Simulation summary

1. BaNi2Zn3 (Cmcm), shear strain of +2.25% between the [001] and [010] directions: PBEsol calculated band gap 0.00 eV
2. ZrPt2S3Se3 (P3m1): r2SCAN+D3(BJ) formation energy -0.87 eV/atom
3. Ru2N (I4_1/amd): rMS-RPBEl density of states within about 0.2 eV of the Fermi level 1.165 states/eV per atom
4. magnesium acetylide (MgC2) (P4_2/mnm), biaxially strained by -0.8% in the (001) plane: LDA median energy of the optical transitions 6.338 eV, energy relative to the unstrained cell 1.351 meV/atom, mean in-plane stress, positive in tension -2.158 GPa
5. UPtSn (P-62m), uniaxial strain ∥ [1-100]: +1.5%: PBEsol volume 21.3 Å³/atom; vs measured: unstrained UPtSn (F-43m): volume = 24.14 Å³/atom (diffraction)
6. Pb2GeTe3 (Immm): PBEsol formation energy -0.25 eV/atom
7. Co3Cu2AgIn2 (R3m): HSE06 volume 15.6 Å³/atom
8. Mg3BN3 (P4/mmm): SOGGA11 elastic constant C44 12.84 GPa, Poisson's ratio (Hill average) 0.338, longitudinal speed of sound in a polycrystal 7.869 km/s, transverse speed of sound in a polycrystal 3.895 km/s, elastic Debye temperature 591.2 K
9. BaPbSn2O6 (Pmm2), -4.5% biaxial strain in the (010) plane, other dimensions held: TPSS mean electron effective mass 0.29 m_e
10. Sc2FeVO6 (R3), under biaxial strain of -2.4% in the (0001) plane, other dimensions fixed: r2SCAN (remark: doubtful: the run may have ended in a false, metastable or unconverged electronic or spin state) mean distance to the nearest neighbour 1.952 Å, shortest distance from O to its first shell of neighbours 1.925 Å, longest distance from O to its first shell of neighbours 2.158 Å
11. Co4Ni5 (I4/mmm): PBEsol formation energy -0.01 eV/atom
12. cesium hexafluoroplatinate(IV) (Cs2PtF6) (P-3m1): B3LYP calculated band gap 5.05 eV
13. Ca2ScAg4Ge3 (P-4m2): LDA (remark: doubtful: it includes the strain energy of another functional's geometry) formation energy -0.38 eV/atom
14. Ca2LaInSi (I4mm), biaxially strained by -1.5% in the (001) plane: r2SCAN+rVV10 density of states within about 0.2 eV of the Fermi level 0.917 states/eV per atom
15. C10H6S2 (P-1): r2SCAN+D3(BJ) (remark: doubtful) hole mass (harmonic mean over directions) 3.325 m_e
16. Cd3SbBr3 (Pm-3m): sX-LDA calculated band gap 0.00 eV
17. cadmium zirconate (CdZrO3) (R-3): MACE-MPA-0 (machine-learned potential) volume 13.9 Å³/atom
18. Zr3Ir2Cu (Cmmm): LAK density of states within about 0.2 eV of the Fermi level 0.530 states/eV per atom
19. AgAu5In4Sb4 (P-1), +1% biaxial strain in the (100) plane: PBEsol density of states within about 0.4 eV of the Fermi level 0.384 states/eV per atom, energy relative to the unstrained cell 1.251 meV/atom, mean in-plane stress, positive in tension 0.915 GPa
20. SnCu2SeS2 (C2/m): HSE06 calculated band gap 0.00 eV
21. Lu8O8H7F (R3m), at 5 gigapascals: DD-r2SCANH calculated smallest direct gap 5.199 eV
22. ZrAu3 (Pmmn), under biaxial strain of +3% in the (010) plane, other dimensions fixed: LDA density of states within about 0.2 eV of the Fermi level 0.556 states/eV per atom
23. CoNi3 (I4/mmm): HISS density of states within about 0.2 eV of the Fermi level 0.368 states/eV per atom, spin polarisation near the Fermi level -46.12 %, largest spin moment on one atom 2.249 μB; vs measured: CoNi3 (alloy, Fm-3m): ordered moment = 1.9 μB (for Co, neutron diffuse scattering)
24. C28H14Br2N4 (P-1): LDA (remark: doubtful: it includes the strain energy of another functional's geometry) formation energy 0.04 eV/atom
25. Co2PtGa3 (P4/mmm): r2SCAN density of states within about 0.2 eV of the Fermi level 0.298 states/eV per atom
26. InB2P2Sb (P3m1): MS2 (remark: doubtful: it includes the strain energy of another functional's geometry) formation energy 0.20 eV/atom
27. Ba2HfFeO6 (Fm-3m): PBEsol (remark: without LO-TO splitting) highest zone-center phonon frequency 753 cm-1
28. Fe2Rh3Pt2 (C2/m), on the lattice of Ir2Rh3Pt2: HSE06 net magnetic moment 1.50 μB/atom
29. zinc diphosphide (ZnP2) (R3m), biaxially strained by +1% in the (11-20) plane: r2SCAN lattice constant c 15.06 Å, density 4.383 g/cm³, mean distance to the nearest neighbour 2.427 Å, shortest distance from Zn to its first shell of neighbours 2.613 Å, longest distance from Zn to its first shell of neighbours 2.710 Å, strain normal to the (11-20) plane -0.698 %; vs measured: unstrained ZnP2 (β, monoclinic, P21/c): density = 3.55 g/cm³
30. Ti2Pt3Rh3 (R-3m): PET-OMat-S (machine-learned potential) (remark: without LO-TO splitting) highest zone-center phonon frequency 245 cm-1
31. Cu2MgCl4 (Aem2), at 2 GPa: PBEsol mean electron effective mass 0.34 m_e
32. K2ZnCl2Br2 (I4/mmm), in the unit cell of K2CdCl2Br2: HSE06 calculated band gap 4.09 eV